Calculated properties

With PBEsol, we obtain for rock-salt scandium arsenide (ε_biax = -2% in the (001) plane) a room-temperature resistivity of 12.6 uOhm cm. In experiments on unstrained ScAs (Fm-3m), the resistivity is 219 μΩ cm (powder, 300 K, four-lead).